crystal	symmetry	system	theory	DFT-RPBE band gap energy Eg [eV]	experiment
Sr2Rh12Si7	P-6	compare: mixture	RPBE	0.00	-
MgNb2O6	Pbcn	compare: mixture	RPBE	3.65	optical gap = 4.2 eV (single crystal, 15 K, optical absorption edge)
Ca3YZn4	P4/mmm	compare: mixture	RPBE	0.00	-
Co2FeMn	P4/mmm, No. 123	compare: elements	RPBE	0.00	-
Na3BP2	P2_1/c, No. 14	compare: mixture	RPBE	1.88	-